Simulation summary

Crystal, Symmetry, System, Method, Remark, Result, lab value
Pd6In3HfGa2, Cmmm, -, DFT (r2SCAN), -, mass density 10.84 g/cm³; average nearest-neighbour interatomic distance 2.695 Å; length of lattice vector a 4.504 Å; unit cell dimension b 13.28 Å; lattice constant c 6.664 Å; avg. distance from Hf to its 8 NNs 2.739 Å, -
Bi2HgZnAs2, Pm, -, DFT-PBEsol, -, "mass density 9.620 g/cm³; average nearest-neighbour interatomic distance 2.725 Å; length of lattice vector a 5.098 Å; unit cell dimension b 4.009 Å; lattice constant c 7.042 Å; ∠(a, c) of the conventional cell 90.58 degrees", -
GeS2, I-42d, -, DFT (r2SCAN), -, mass density 3.140 g/cm³; average nearest-neighbour interatomic distance 2.227 Å; length of lattice vector a 5.660 Å; lattice constant c 9.030 Å; average distance from the Ge site to its 4 nearest neighbors 2.227 Å, "a = 5.48, c = 9.143 Å (diffraction); GeS2 (orthorhombic, Fdd2): density 2.94 g/cm³ (287 K)"
PGaO2S, P4mm, -, HSE06+D3, -, mass density 4.136 g/cm³; average nearest-neighbour interatomic distance 2.011 Å; length of lattice vector a 3.492 Å; lattice constant c 5.425 Å; average distance from the P site to its 4 nearest neighbors 2.022 Å, -
MnLa2O4, I4/mmm, -, DFT (r2SCAN), not the ground state, mass density 6.340 g/cm³; average nearest-neighbour interatomic distance 2.240 Å; length of lattice vector a 4.072 Å; lattice constant c 12.53 Å; average distance from the Mn site to its 4 nearest neighbors 2.036 Å, -
InAgPdCo, Pmmm, -, DFT (r2SCAN), -, mass density 10.01 g/cm³; average nearest-neighbour interatomic distance 2.784 Å; length of lattice vector a 3.891 Å; unit cell dimension b 3.983 Å; lattice constant c 4.152 Å; average distance from the Co site to its 12 nearest neighbors 2.835 Å, -
SnAu2Cu2Sc, Imm2, -, DFT (r2SCAN), -, mass density 11.04 g/cm³; average nearest-neighbour interatomic distance 2.668 Å; length of lattice vector a 5.155 Å; unit cell dimension b 5.703 Å; lattice constant c 7.003 Å; avg. distance from Cu to its 6 NNs 2.592 Å, -
CoNb2, I4/mcm, -, DFT (r2SCAN), -, mass density 8.801 g/cm³; average nearest-neighbour interatomic distance 2.569 Å; length of lattice vector a 6.079 Å; lattice constant c 4.999 Å; average distance from the Nb site to its 15 nearest neighbors 2.976 Å, -
SnPdLuLi, F-43m, -, hybrid DFT (HSE06), -, mass density 9.259 g/cm³; average nearest-neighbour interatomic distance 2.873 Å; length of lattice vector a 6.634 Å; average distance from the Pd site to its 8 nearest neighbors 2.873 Å, -
ThCaRbCsSe4, P2/m, -, DFT (r2SCAN), -, "mass density 4.953 g/cm³; average nearest-neighbour interatomic distance 3.086 Å; length of lattice vector a 7.550 Å; unit cell dimension b 4.395 Å; lattice constant c 8.517 Å; ∠(a, c) of the conventional cell 107.0 degrees", -
NbLaO4, C2/m, -, DFT (r2SCAN), -, "mass density 4.878 g/cm³; average nearest-neighbour interatomic distance 1.993 Å; length of lattice vector a 14.01 Å; unit cell dimension b 4.011 Å; lattice constant c 7.439 Å; ∠(a, c) of the conventional cell 105.4 degrees", "NbLaO4 (monoclinic, C2/c): density 5.906 g/cm³ (powder, X-ray density, XRD unit cell)"
CoV2Si2, Immm, -, DFT (r2SCAN), -, mass density 5.827 g/cm³; average nearest-neighbour interatomic distance 2.323 Å; length of lattice vector a 3.536 Å; unit cell dimension b 4.871 Å; lattice constant c 7.182 Å; average distance from the Co site to its 4 nearest neighbors 2.188 Å, -
AlInZnSe3Te, P1, -, DFT (r2SCAN), -, mass density 4.938 g/cm³; average nearest-neighbour interatomic distance 2.480 Å; length of lattice vector a 5.713 Å; unit cell dimension b 5.729 Å; lattice constant c 7.043 Å; average distance from the In site to its 4 nearest neighbors 2.655 Å, -
Ba3Ca3SeS5, Cm, -, DFT (r2SCAN), -, "mass density 3.759 g/cm³; average nearest-neighbour interatomic distance 2.965 Å; length of lattice vector a 7.454 Å; unit cell dimension b 12.91 Å; lattice constant c 7.507 Å; ∠(a, c) of the conventional cell 109.3 degrees", -
Rb2TeCl6, I4/m, -, DFT (r2SCAN), -, mass density 3.096 g/cm³; average nearest-neighbour interatomic distance 2.774 Å; length of lattice vector a 7.283 Å; lattice constant c 10.34 Å; avg. NN distance (Cl) 2.551 Å, "Rb2TeCl6 (K2PtCl6 type, Fm-3m): density 3.15 g/cm³ (298 K, pycnometry)"
ZnAu3La2, Pmm2, -, DFT (r2SCAN), -, mass density 10.82 g/cm³; average nearest-neighbour interatomic distance 2.841 Å; length of lattice vector a 3.795 Å; unit cell dimension b 4.647 Å; lattice constant c 8.124 Å; average distance from the Zn site to its 3 nearest neighbors 2.598 Å, -
Y2OSeF2, R-3m, -, DFT (r2SCAN), -, mass density 5.515 g/cm³; average nearest-neighbour interatomic distance 2.379 Å; length of lattice vector a 3.905 Å; lattice constant c 42.51 Å; average distance from the Y site to its first coordination shell 2.343 Å, -
CdZrNi2, P4/mmm, -, DFT (r2SCAN), -, mass density 8.491 g/cm³; average nearest-neighbour interatomic distance 2.708 Å; length of lattice vector a 3.184 Å; lattice constant c 6.191 Å; average distance from the Cd site to its 14 nearest neighbors 2.943 Å, -
AgCuHfSe3, Cmcm, -, DFT-PBEsol, -, mass density 8.222 g/cm³; average nearest-neighbour interatomic distance 2.537 Å; length of lattice vector a 3.742 Å; unit cell dimension b 12.74 Å; lattice constant c 9.942 Å; average distance from the Ag site to its 12 nearest neighbors 3.147 Å, -
InCdCsBr2Cl4, C2, -, DFT (r2SCAN), -, "mass density 3.428 g/cm³; average nearest-neighbour interatomic distance 2.687 Å; length of lattice vector a 6.903 Å; unit cell dimension b 11.68 Å; lattice constant c 7.965 Å; ∠(a, c) of the conventional cell 93.41 degrees", -
Al3Co2Mg, P4/mmm, -, DFT (r2SCAN), -, mass density 4.514 g/cm³; average nearest-neighbour interatomic distance 2.507 Å; length of lattice vector a 2.786 Å; lattice constant c 10.57 Å; average distance from the Co site to its 8 nearest neighbors 2.453 Å, -
Hg3Cd5S8, R3m, -, DFT (r2SCAN), -, mass density 5.752 g/cm³; average nearest-neighbour interatomic distance 2.550 Å; length of lattice vector a 4.173 Å; lattice constant c 81.58 Å; average distance from the Hg site to its 4 nearest neighbors 2.564 Å, -
Sn2NaAgCl6, R3, -, DFT (r2SCAN), -, mass density 3.265 g/cm³; average nearest-neighbour interatomic distance 2.621 Å; length of lattice vector a 7.354 Å; lattice constant c 18.93 Å; average distance from the Ag site to its 6 nearest neighbors 2.792 Å, -
ZrHfBa2O6, Fm-3m, under biaxial strain of -1% in the (001) plane, DFT (r2SCAN), -, mass density 7.362 g/cm³; average nearest-neighbour interatomic distance 2.242 Å; shortest Zr–neighbor distance in the first coordination shell 2.083 Å; maximum first-shell Zr–neighbour separation r_max 2.117 Å; out-of-plane strain normal to (001) 0.540 %, -
AlCuSeS, Cc, -, hybrid DFT (HSE06), -, "mass density 4.136 g/cm³; average nearest-neighbour interatomic distance 2.313 Å; length of lattice vector a 7.760 Å; unit cell dimension b 7.761 Å; lattice constant c 6.597 Å; ∠(a, c) of the conventional cell 125.4 degrees", -
Sn4Al2O11, P-1, -, rVV10, -, mass density 5.279 g/cm³; average nearest-neighbour interatomic distance 1.952 Å; length of lattice vector a 4.087 Å; unit cell dimension b 5.603 Å; lattice constant c 10.58 Å; average distance from the Sn site to its 4 nearest neighbors 2.084 Å, -
AgIrLa2, R3m, -, DFT (r2SCAN), -, mass density 8.249 g/cm³; average nearest-neighbour interatomic distance 2.982 Å; length of lattice vector a 4.236 Å; lattice constant c 22.46 Å; average distance from the Ir site to its 6 nearest neighbors 2.890 Å, -
ZrYP, Fmmm, -, DFT (r2SCAN), -, mass density 5.603 g/cm³; average nearest-neighbour interatomic distance 2.874 Å; avg. distance from Zr to its 8 NNs 2.848 Å, -
InZn2Ca, P4/mmm, -, DFT (r2SCAN), -, mass density 5.534 g/cm³; average nearest-neighbour interatomic distance 3.075 Å; length of lattice vector a 4.555 Å; lattice constant c 4.131 Å; average distance from the Zn site to its 12 nearest neighbors 3.123 Å, -
MoBaPO6, P312, -, DFT (r2SCAN), not the ground state, mass density 4.860 g/cm³; average nearest-neighbour interatomic distance 1.856 Å; length of lattice vector a 5.005 Å; lattice constant c 5.673 Å; average distance from the P site to its 6 nearest neighbors 1.720 Å, -
Hg4Mg3S5Se2, R3m, -, DFT (r2SCAN), -, mass density 5.531 g/cm³; average nearest-neighbour interatomic distance 2.523 Å; length of lattice vector a 4.178 Å; lattice constant c 71.10 Å; average distance from the Hg site to its 4 nearest neighbors 2.572 Å, -
PbCaC4N4S4, C2, -, hybrid DFT (HSE06), -, "mass density 3.038 g/cm³; average nearest-neighbour interatomic distance 1.505 Å; length of lattice vector a 10.04 Å; unit cell dimension b 6.433 Å; lattice constant c 8.120 Å; ∠(a, c) of the conventional cell 89.91 degrees", -